DFT results

- Ag in Fm-3m: DFT-LDA volume 16 Å³/atom; vs measured: volume = 17.05 Å³/atom (293 K, diffraction)
- hexagonal TaB2, at a (0001) biaxial strain of +0.75%: DFT (PBE) density of states within about 0.4 eV of the Fermi level 0.329 states/eV per atom
- Cd1 Te3 Zn2 in P6_3mc: PBE+D3(BJ) theoretical widest gap near the Fermi level 0.984 eV, theoretical gap between filled and empty levels 0.984 eV
- Hf1 Se3 Te1 Zr1 in P3m1, S incorporated on the Te sublattice, substitution level 1/4: r2SCAN+D3(BJ) lattice constant a 3.795 Å, lattice constant c 12.65 Å, mean distance from the doped site to its 3 nearest neighbours 2.535 Å, change in volume per atom -1.256 %
- O4 Si1 Sn1 in P2, N incorporated on the O sublattice (site 5 of 6), N doping level: 4.17%: PBE+D3 net spin moment of the cell 1 μB, largest spin moment on one atom 0.757 μB
- Bi1 Ge2 Sb1 Se5 in P3m1, 2D sheet, 1L nanosheet: HSE06 hybrid DFT (remark: doubtful) electron affinity 4.6 eV
- zinc-blende ZnTe(110) surface, 13.0-Å-thick slab: DFT (PBE) electron affinity 3.3 eV; vs measured: ZnTe (F-43m): electron affinity = 3.5 eV (approximate value)
- Mg1 O3 Zn2 in Pmm2: DFT (PBE) lattice constant a 3.275 Å, lattice constant b 9.809 Å, lattice constant c 4.582 Å
- S1 Se3 W2 in C2/m, 2D sheet, 2 layers thick: r2SCAN+D3(BJ) (remark: doubtful) mean electron effective mass 0.51 m_e
- Mo1 N2 O2 Ti1(001) surface in C2/m, 18.9-Å-thick slab: optB88-vdW theoretical band gap 1.3 eV
- α-SnSe in Pnma, Al substituting for Sn, 12.5% Al: HSE06@PBE net spin moment of the cell 1 μB, largest spin moment on one atom 0.142 μB
- N2 Ti1 Zr1 in R-3m, Sn incorporated on the Ti sublattice, substitution level 1/7: PW91 density of states within about 0.4 eV of the Fermi level 0.375 states/eV per atom
- Na4Au2CSe in Amm2, Te substituting for Se, 1 in 4: DFT-LDA (remark: doubtful: it includes the strain energy of another functional's geometry) substitution energy 0.6 eV
- K2 O4 W1 in P-1, Nb incorporated on the W sublattice, substitution level 1/4: r2SCAN meta-GGA lattice constant a 6.206 Å, lattice constant b 6.818 Å, lattice constant c 7.569 Å, mean distance from the doped site to its 4 nearest neighbours 1.861 Å, change in volume per atom 0.854 %
- S5 Sb4 Te1, 2D sheet: PBEsol+D3(BJ) (remark: doubtful) ionization energy 5.0 eV
- 3R delafossite YCuO2(11-20) surface, 5.3-Å-thick slab: DFT (PBEsol) ionization energy 3.5 eV
- gamma-Ta5Si3, neutral Si-on-Ta antisite (8-fold site), simulation box of 32 atoms: DFT (PBEsol) density of states within about 0.4 eV of the Fermi level 0.628 states/eV per atom
- C1 N2 Ti3 in P-3m1: DFT (PBE) bulk modulus 268 GPa
- Cd3 Se1 Te3 Zn1 in R3m, Sb incorporated on the Te sublattice (next to 1 Cd and 3 Zn), substitution level 1/12: WC (remark: doubtful) net spin moment of the cell 0.010 μB, largest spin moment on one atom 0.001 μB
- Al1 Ga1 In2 P4 in P-42m: DFT (PBE) volume 24 Å³/atom
- B4 N3 P1 in Cm: DFT-LDA Vickers hardness (empirical estimate) 40.27 GPa, longitudinal speed of sound in a polycrystal 13.87 km/s, transverse speed of sound in a polycrystal 8.866 km/s, elastic Debye temperature 1508 K
- Cd1 O2 Zn1, thin (110)-oriented layer, around 9 Å thick, {100} surface in the parent cubic setting, substitutional Sr on the outermost Cd sites: HSE03 theoretical smallest direct gap 1.860 eV
- YSc5N6 in C2/m: DFT (PBE) volume 12 Å³/atom
- In1 N6 Sc5 in P-3m1, neutral In-on-Sc antisite (site 1 of 3), simulation box of 36 atoms: DFT (PBEsol) mean outward shift of the defect site's first shell of neighbours 0.059 Å, largest shift of a host atom 0.082 Å
- ZnRh2O4 spinel, neutral O vacancy, 56-atom supercell, referenced to the pure elements: DFT (PBE) formation energy 2.7 eV
- Be4 S1 Se3 in P-43m, neutral Be vacancy, simulation box of 64 atoms: PBEsol+D3(BJ) (remark: doubtful: the moment doesn't fit the electron count, so bands are partly filled on this k-mesh) net spin moment of the cell 1.499 μB, largest spin moment on one atom 0.139 μB
- Au1 Pd1 Sn2 in P-3m1: optB88-vdW density of states within about 0.4 eV of the Fermi level 0.373 states/eV per atom
- Al1 Ga1 N2 in P3m1: r2SCAN meta-GGA (remark: doubtful: it includes the strain energy of another functional's geometry) energy of mixing from AlN and GaN in the P63mc structure 9.185 meV/atom
- CrB-type CaSi in Cmcm: DFT (PBEsol) lattice constant a 4.483 Å, lattice constant b 10.66 Å, lattice constant c 3.864 Å, density 2.453 g/cm³, mean distance to the nearest neighbour 2.741 Å, shortest distance between two atoms 2.431 Å; vs measured: a = 4.59, b = 10.795, c = 3.91 Å (diffraction, on the paper's own axes), density = 2.39 g/cm³ (orthorhombic, 298 K)
- N4 Si3, thin (0001)-oriented layer, t ≈ 7 Å, outermost N atoms replaced with Sb: DFT (PBEsol) mean distance to the nearest neighbour 1.794 Å, height between the outermost atoms 8.591 Å, distance from a replaced site to the nearest atom of the rest of the film 2.906 Å
- low cristobalite (SiO2), (001) surface plane, 5.3-Å-thick slab: DFT (PBE) (remark: doubtful) distance between the film's outermost nuclei 4.467 Å
- corundum-type In2O3(0001) surface in R-3c, 9.7-Å-thick slab: DFT (PBEsol) ionization energy 6.6 eV; vs measured: In2O3 (Ia-3): ionisation energy = 8.15 eV